Computed values

r2SCAN predicts that neutral V_Zr in ZrNiAu (Pnma) (Zr-rich) has an E_form of 3.35 eV.
r2SCAN gives Cs2TiO(P2O7) (Pnma) a mean atomic volume of 18.2 Å³/atom. Measurements on it find a volume of 17.80 Å³/atom (293 K, diffraction).
B3LYP gives LiBa7W8O32 (I-4) a net magnetization of 0.02 μB per atom.
r2SCAN predicts that ordered Mg0.2Zn0.8O (P3m1) has a high-frequency dielectric constant ε∞ (r2SCAN) of 3.94.
r2SCAN gives Pr4Mg3Rh2 (P2/m) a density of 5.76 g/cm3, a signed distance to the hull of all other phases (positive above) of 31 meV atom⁻¹ and a total DOS at the Fermi energy of 0.61 per eV per atom.
r2SCAN gives Ca23Hf4GeO32 (Cm) a net magnetization of 0.00 μB per atom.
r2SCAN gives germanium dissolved at low concentration in α-hafnium an enthalpy of solution of Ge substituting for Hf of -0.64 eV, a solution energy of Ge on the Hf site at saturation of 1.51 eV and a volume change per Ge atom substituting for Hf of -9.7 Å³.
HSE06 predicts that CsAuSnS3 (C2/m) has a calculated electronic band gap of 2.51 eV.